Simulation summary

Ta6CN2 (P312), -1.6% biaxial strain in the (10-10) plane by r2SCAN+rVV10 -> density of electronic states g(E) within roughly 0.2 eV on either side of the Fermi level 0.279 states/eV per atom
ordered NiGe0.25Si0.75 (R3) by revTPSS -> density of electronic states g(E) within roughly 0.2 eV on either side of the Fermi level 0.339 states/eV per atom
TiV2Si2C5 (R3m) by PBE -> density of electronic states g(E) within roughly 0.2 eV on either side of the Fermi level 0.473 states/eV per atom
NbMoSe2Te2, sheet, +3% biaxial strain in its plane by WC -> density of electronic states g(E) within roughly 0.2 eV on either side of the Fermi level 0.509 states/eV per atom
Bi2RuFeO6 (C2/m), at 3 GPa by r²SCAN -> density of electronic states g(E) within roughly 0.2 eV on either side of the Fermi level 0.306 states/eV per atom, degree of spin polarisation around EF -85.66 %, highest spin magnetic moment among all atomic sites 3.994 μB
PbLaFe2O6 (R32) by AM05 -> density of electronic states g(E) within roughly 0.2 eV on either side of the Fermi level 0.361 states/eV per atom, degree of spin polarisation around EF -51.66 %, highest spin magnetic moment among all atomic sites 2.686 μB
LiAgCuS2 (C2/m) by PBEsol -> density of electronic states g(E) within roughly 0.2 eV on either side of the Fermi level 0.251 states/eV per atom
InB3P4 (R3m), at 3 GPa by BLYP -> density of electronic states g(E) within roughly 0.2 eV on either side of the Fermi level 0.224 states/eV per atom
InBP2 (P-6m2), on the lattice of GaBP2 by r²SCAN -> density of electronic states g(E) within roughly 0.2 eV on either side of the Fermi level 0.090 states/eV per atom
Heusler LiAg2Sn (Fm-3m) by PBE -> density of electronic states g(E) within roughly 0.2 eV on either side of the Fermi level 0.228 states/eV per atom, ⟨vF⟩ 12.16 10⁵ m/s
Ru3Rh (R-3m) by BLYP -> density of electronic states g(E) within roughly 0.2 eV on either side of the Fermi level 1.046 states/eV per atom, ⟨vF⟩ 5.779 10⁵ m/s
Heusler LaAu2In (Fm-3m) by PBEsol -> density of electronic states g(E) within roughly 0.2 eV on either side of the Fermi level 0.478 states/eV per atom, ⟨vF⟩ 7.467 10⁵ m/s
L10 NiFe (P4/mmm), +1.5% biaxial strain in the (100) plane by r²SCAN -> density of electronic states g(E) within roughly 0.2 eV on either side of the Fermi level 0.567 states/eV per atom, ⟨vF⟩ 5.445 10⁵ m/s, degree of spin polarisation around EF -55.66 %, highest spin magnetic moment among all atomic sites 2.888 μB; vs experiment: unstrained NiFe (alloy, Fm-3m): ordered moment 2.6 μB (for Fe, neutron diffuse scattering)
Ti3Co3Si2Ge (P-6), +2% biaxial strain in the (0001) plane by PBEsol -> density of electronic states g(E) within roughly 0.2 eV on either side of the Fermi level 0.860 states/eV per atom, degree of spin polarisation around EF 8.07 %, highest spin magnetic moment among all atomic sites 0.325 μB, total energy per atom referenced to zero strain 7.256 meV atom⁻¹, average in-plane stress (σxx + σyy)/2 (tensile > 0) 3.863 GPa
Ga2AsCl (Pmn21) by PBEsol -> density of electronic states g(E) within roughly 0.2 eV on either side of the Fermi level 0.056 states/eV per atom
ZrTi5C2N2 (C2) by PBEsol -> density of electronic states g(E) within roughly 0.2 eV on either side of the Fermi level 0.757 states/eV per atom
Sn3Bi2 (Pn-3m), on the lattice of Hg3Bi2 by PBE (remark: doubtful) -> density of electronic states g(E) within roughly 0.2 eV on either side of the Fermi level 0.321 states/eV per atom
WSiO4 (F-43m), at 1.5 GPa by SCAN -> density of electronic states g(E) within roughly 0.2 eV on either side of the Fermi level 0.839 states/eV per atom
Si3C (R3m), -2% uniaxial strain along [0001] by GFN1-xTB (tight binding) (remark: doubtful: it relaxed to a cell whose proportions differ from the given one's by over 8%) -> density of electronic states g(E) within roughly 0.2 eV on either side of the Fermi level 0.080 states/eV per atom, total energy per atom referenced to zero strain 4.454 meV atom⁻¹, uniaxial stress σ (positive in tension) -4.640 GPa
MgIn3 (Pm-3m) by LDA+U -> density of electronic states g(E) within roughly 0.2 eV on either side of the Fermi level 0.375 states/eV per atom, ⟨vF⟩ 13.01 10⁵ m/s
Si2CGe (P3m1), at 8 GPa by r²SCAN -> density of electronic states g(E) within roughly 0.2 eV on either side of the Fermi level 0.229 states/eV per atom
MoNiSi (F-43m) by PBEsol -> density of electronic states g(E) within roughly 0.2 eV on either side of the Fermi level 1.100 states/eV per atom, ⟨vF⟩ 2.094 10⁵ m/s, degree of spin polarisation around EF 18.44 %, modulus of rigidity (Hill average) 45.43 GPa, Young's modulus (Voigt–Reuss–Hill average) 126.6 GPa, C11 257.5 GPa
ZrTiSiN (R3m) by r²SCAN -> density of electronic states g(E) within roughly 0.2 eV on either side of the Fermi level 0.516 states/eV per atom, ⟨vF⟩ 4.808 10⁵ m/s
NiIrCl6 (C2), -1.5% uniaxial strain along [100] by PBE+D3(BJ) -> density of electronic states g(E) within roughly 0.2 eV on either side of the Fermi level 0.637 states/eV per atom, degree of spin polarisation around EF 83.01 %, highest spin magnetic moment among all atomic sites 1.145 μB, total energy per atom referenced to zero strain 1.142 meV atom⁻¹, uniaxial stress σ (positive in tension) -0.960 GPa
RuMo (P3m1) by LDA -> density of electronic states g(E) within roughly 0.2 eV on either side of the Fermi level 0.902 states/eV per atom
Ti3Ir3GeSi2 (P-6), -2% biaxial strain in the (0001) plane by PBEsol -> density of electronic states g(E) within roughly 0.2 eV on either side of the Fermi level 0.623 states/eV per atom, total energy per atom referenced to zero strain 16.94 meV atom⁻¹, average in-plane stress (σxx + σyy)/2 (tensile > 0) -9.699 GPa
CrZr2N3 (I4/mmm) by r²SCAN -> density of electronic states g(E) within roughly 0.2 eV on either side of the Fermi level 0.262 states/eV per atom, degree of spin polarisation around EF 2.94 %, highest spin magnetic moment among all atomic sites 3.164 μB
cubic CsHgCl3 (Pm-3m) by LDA -> density of electronic states g(E) within roughly 0.2 eV on either side of the Fermi level 0.086 states/eV per atom
BaIr2B2 (I4/mmm), on the lattice of BaIr2P2 by r²SCAN -> density of electronic states g(E) within roughly 0.2 eV on either side of the Fermi level 0.307 states/eV per atom
Bi4P (I4/mmm) by PBE -> density of electronic states g(E) within roughly 0.2 eV on either side of the Fermi level 0.588 states/eV per atom
Hf2Zr3CN4 (R-3m), -1% biaxial strain in the (0001) plane by PBEsol -> density of electronic states g(E) within roughly 0.2 eV on either side of the Fermi level 0.314 states/eV per atom, total energy per atom referenced to zero strain 3.613 meV atom⁻¹, average in-plane stress (σxx + σyy)/2 (tensile > 0) -4.859 GPa
TiSSe, two-dimensional crystal, +1.2% uniaxial strain in its plane, at right angles to a shortest lattice vector by PBEsol (remark: doubtful) -> density of electronic states g(E) within roughly 0.2 eV on either side of the Fermi level 0.205 states/eV per atom